First-principles data

Crystal; Space group; Case; Theory; Remark; Calculated band gap [eV]; experimental value
sodium indate; R-3m, rhombohedral; at the lattice parameters of AgInO2; DFT-PBEsol; -; 0.99; unstrained NaInO2 (R-3m): band gap = 3.9 eV (powder)
beta-silicon nitride; -; initial structure: P63; SCAN; -; 4.95; Si3N4 (amorphous): band gap = 5.0 eV (approximate value)
YInH6O6; P-6, hexagonal; -; DFT-HSE06; -; 4.78; -
4H-silicon carbide; -; uniaxial ε_[0001] = +1%, ε_⊥ = 0; HSE06@PBE; -; 3.10; unstrained SiC (4H, P63mc): band gap = 3.26 eV (below 5 K)
SrNbAsO6; P312, trigonal; -; PW91; -; 2.26; -
TiTaO4; Cmc2_1, orthorhombic; -; DFT-r2SCAN; -; 0.00; -
CuPt-ordered InGaP2; -; (10-10) biaxial strain, ε = -3.6%; DFT-PBE; -; 0.52; unstrained InGaP2 (R3m): band gap = 1.8 eV (spontaneously ordered sample, approximate value)
stannic oxide; P4_2/mnm, tetragonal; at the lattice parameters of WO2; DFT-PBE; -; 1.66; unstrained SnO2 (rutile, P42/mnm): band gap = 3.8 eV (powder, UV-vis-NIR diffuse reflectance)
AlB5N3P3; Amm2, orthorhombic; -; r2SCAN+D3(BJ); -; 0.00; -
Sn2SSe3; -; ultrathin sheet; DFT-HSE06; doubtful: the cells may differ in a second way, such as a distortion that only some of them made, so their differences needn't come from the stated change; 1.53; -
GaAlPSb; Pmm2, orthorhombic; -; GW (G₀W₀@PBE); doubtful: the step to a band edge, which was taken from another method's bands, may not hold here; 0.71; -
HfZr2O6; C2; -1.2% uniaxial strain along [100]; PBE0@PBE; -; 6.87; -